Calculated properties

Q: What does r²SCAN give for tetragonal ordered Ta0.5Nb0.5Ga3 (P4/mmm) ((001) plane strained biaxially by -1.5%)?
A: The atomic volume is 15.2 Å³/atom.

Task: estimate the vdW-DF-C09 result for trigonal Al2InGaO6 (P-3m1).
Answer: atomic volume 10.4 Å³/atom

Q: What does SevenNet-0 (machine-learned potential) give for CeCdCuO4 (I4mm) (+0.5% uniaxial strain along [110])?
A: The atomic volume is 12.9 Å³/atom.

Task: estimate the r²SCAN result for rhombohedral AgNO3 (silver(I) nitrate) (R-3c).
Answer: atomic volume 9.3 Å³/atom
As measured, AgNO3 (Pbca) has a volume of 12.97 Å³/atom (diffraction).